Calculated properties

With MACE-MPA-0 (machine-learned potential), we obtain for LaCoSb3 (C2/m) an atomic volume of 25.1 Å^3/atom.

Calculations on Hg4CBr4 (I4/mmm) with DFT-PBE yield an atomic volume of 23.5 Å^3/atom.

Calculations on trigonal Se (P3221) (-1.5% uniaxial strain along [1-100]) with PBE+D3(BJ) yield an atomic volume of 24.2 Å^3/atom. In experiments on unstrained Se (P3121), the volume is 27.26 Å³/atom (diffraction).

With Stillinger-Weber (force field), we obtain for ordered HgS0.6Se0.4 (R3m) an atomic volume of 26.3 Å^3/atom.

With DFT-PBEsol, we obtain for ordered Ge0.25Si0.75O2 (Immm) an atomic volume of 8.2 Å^3/atom.

With DFT-PBEsol, we obtain for cesium mercury bismuth fluoride (Cs2HgBiF6) (Fm-3m) (under 3 GPa) an atomic volume of 20.5 Å^3/atom.

Calculations on Ag3Ga3Se5Te (Cm) with PBE+D3(BJ) yield an atomic volume of 24.4 Å^3/atom.

With SevenNet-l3i5+D3(BJ) (machine-learned potential), we obtain for ordered Sn0.25Si0.75O2 (Cmmm) an atomic volume of 8.9 Å^3/atom.